ZrNbC2 (zirconium niobium carbide) [R-3m, #166]; DFT (PBE); density of states within about 0.4 eV of the Fermi energy 0.305 states/eV per atom
CaF2-type cobalt disilicide, neutral Co_i, 24-atom simulation cell; DFT (PBE); density of states within about 0.4 eV of the Fermi energy 0.355 states/eV per atom
NiAs-type IrSn [P63/mmc]; SevenNet-0 (machine-learned potential); volume per atom 20.1 Å3/atom [expt.: volume 19.05 Å³/atom (diffraction)]
SbNbS4 [P-6m2, #187]; DFT-LDA (remark: doubtful); density of states within about 0.4 eV of the Fermi energy 0.579 states/eV per atom
ordered As2S1.5Se1.5, neutral As_S (site 2 of 3) in a sheet, 30-atom simulation cell; PBE+D3(BJ) (remark: doubtful); WF 5.15 eV
CsI [Fm-3m], (110) surface, 11.1 Å film; DFT (PBEsol); IP 5.20 eV [expt.: CsI (Pm-3m): ionisation energy 6.45 eV (photoelectric threshold)]
Pt5S2Se8 [C2/m]; PBE+D3(BJ); a 20.34 angstrom; lattice constant b 3.729 angstrom; lattice constant c 8.069 angstrom; mass density 9.553 g/cm³; average nearest-neighbor distance 2.481 angstrom; conventional unit-cell parameter β 108.3 deg
(111)-oriented gold surface, thickness t = 14.5 Å; PBE+D3(BJ) (remark: doubtful: it includes the strain energy of another functional's geometry); surface energy σ 1.40 J/m² [expt.: Au (Fm-3m): mean surface energy 1.37 J/m²]
intermetallic CoFe [Pm-3m, #221]; DFT (PBE); density of states within about 0.2 eV of the Fermi energy 0.721 states/eV per atom; electron spin polarization in an energy window around E_F -62.51 %; largest atomic spin magnetic moment 2.730 μB [expt.: ordered moment 2.9 μB (for Fe, ordered alloy, neutron diffraction and magnetometer)]
ordered Zr0.5Ti0.5PCl, Bi_Ti in a sheet, sublattice concentration 1/6; DFT (PBEsol) (remark: doubtful); electron affinity (EA) 5.42 eV
beta-Mn-type Al2Mo3C, neutral Vac_Al, supercell size: 24 atoms, reference: pure elements; PET-MAD-S 1.6 (machine-learned potential); E_form 1.34 eV
Ge2Sb2Se5 [P-3m1, #164]; LDA (VWN) (remark: doubtful: the gap is so narrow that the bands may be crossed or inverted); calculated band gap 0.14 eV
In6Ga6AsP2Sb9 [P1]; r2SCAN meta-GGA; volume per atom 29.7 Å3/atom
ordered Sc0.5Ga0.25Al0.25N [Cm, #8]; DFT (PBE); bulk modulus K 198 GPa
(11-20)-oriented ordered Cd0.5Hg0.5S0.5Se0.5 surface [P3m1, #156], thickness t = 4.3 Å; vdW-DF-cx; electron affinity (EA) 3.81 eV
Li2FeCoO4 (lithium iron cobalt oxide) [C2/m, #12], (010) face, thickness t = 4.2 Å; PBE+U; largest atomic spin magnetic moment 3.794 μB
PtNiSi2 (platinum nickel silicide) [Pmn2_1, #31]; WC; density of states within about 0.2 eV of the Fermi energy 0.271 states/eV per atom
(010)-oriented ordered Ga0.2Al0.8Sb surface [Imm2, #44], thickness t = 10.9 Å; PBE0@PBE; IP 5.43 eV
Ge2AsP, sheet; DFT (PBE); a 3.734 angstrom; lattice constant b 21.83 angstrom; z_max − z_min of the atomic positions 5.040 angstrom
(001)-oriented intermetallic MnFeAl2Sn2 surface [P-4m2, #115], thickness t = 6.0 Å; DFT (PBE); calculated band gap 0.00 eV
(001)-oriented lithium niobate surface [C2/c, #15], thickness t = 4.9 Å; r2SCAN meta-GGA; IP 6.56 eV
intermetallic TaW [Cmmm, #65]; DFT (PBE); a 3.240 angstrom; lattice constant b 4.620 angstrom; lattice constant c 4.546 angstrom; mass density 17.80 g/cm³; average nearest-neighbor distance 2.791 angstrom; shortest interatomic distance 2.791 angstrom
Sr2SeS [P4/mmm]; DFT (PBE); Debye temperature from elastic wave velocities 288.9 K
RuIrO4 (ruthenium iridium oxide) [Cmmm, #65], Nb_Ir, sublattice concentration 1/4; PET-MAD-S 1.6 (machine-learned potential); ΔE_sub -5.41 eV
HfZr3CN3 [P3m1], P substituting for C, 1 in 4; r2SCAN meta-GGA; density of states within about 0.4 eV of the Fermi energy 0.254 states/eV per atom
(100)-oriented Al3PAs2 surface [I-4m2, #119], thickness t = 5.9 Å; HSE06@PBE; calculated band gap 0.96 eV
Ga3Al2As5 [R3m], neutral Al vacancy (site 2 of 2), 40-atom cell; r2SCAN meta-GGA; calculated largest spacing between adjacent energy levels near the Fermi level 0.746 eV; calculated HOMO-LUMO gap 0.000 eV [expt.: Al0.40Ga0.60As (alloy, F-43m): band gap 1.92 eV (film, 296 K, band-edge photoluminescence peak energy, composition by AES)]
HfNbS4 (hafnium niobium sulfide), neutral Vac_S (next to 2 Hf and 1 Nb) in a sheet, 36-atom simulation cell, biaxially strained in-plane by +1%, relative to the pure elements; DFT (PBEsol); E_form 2.36 eV
ordered Zr0.5Ti0.5Si0.75Ge0.25 [P1, #1], Sb_Si (site 2 of 3), sublattice concentration 1/12; PET-OMat-S (machine-learned potential); ΔE_sub 1.35 eV
Ni2TlS2 (nickel thallium sulfide) [I4/mmm, #139], Se_S, sublattice concentration 1/10; DFT (PBEsol); density of states within about 0.4 eV of the Fermi energy 0.909 states/eV per atom
(010)-oriented ordered Ta0.5Nb0.5P surface [Imm2, #44], thickness t = 6.6 Å; DFT (PBEsol); average nearest-neighbor distance 2.440 angstrom; slab thickness between the outermost nuclei 5.237 angstrom; shortest interatomic distance 2.379 angstrom
WAs (tungsten arsenide) [P6_3mc, #186], (10-10) face, thickness t = 5.2 Å; DFT (PBE); average nearest-neighbor distance 2.534 angstrom; slab thickness between the outermost nuclei 3.961 angstrom; shortest interatomic distance 2.482 angstrom